tetragonal MgCaSi2N4 (space group I-4, #82)
functional: r2SCAN
average volume per atom: 11 A^3/atom

NbPO5 (space group P2/m)
functional: r2SCAN
ρ_calc: 3.28 g/cc
energy relative to competing phases: 44 meV/atom
energy of cohesion: 6.08 eV/atom

tetragonal Ag2BaGeS4 (space group I-42m, #121)
functional: HSE06
calculated E_g: 1.6 eV
experiment: optical gap 2.02 eV (at room temperature, by diffuse reflectance, on a polycrystalline sample)

orthorhombic Be2Co2CeB4 (space group Immm, #71)
functional: PBE
heat of formation: -0.3 eV/atom

LiV3N4 (space group Cmmm)
functional: r2SCAN
ρ_calc: 5.29 g/cc
energy of cohesion: 5.52 eV/atom
Fermi-level density of states: 0.36 per eV per atom

orthorhombic Ba4Li3Ge3As2 (space group Pmm2, #25)
functional: r2SCAN
magnetic moment per atom: 0.0 μB/atom

K2Se3 (space group Cmc21)
functional: HSE06
calculated E_g: 1.5 eV

cubic PtYSb (space group F-43m, #216)
functional: r2SCAN+rVV10
average volume per atom: 24 A^3/atom
experiment: volume 23.05 Å³/atom (diffraction)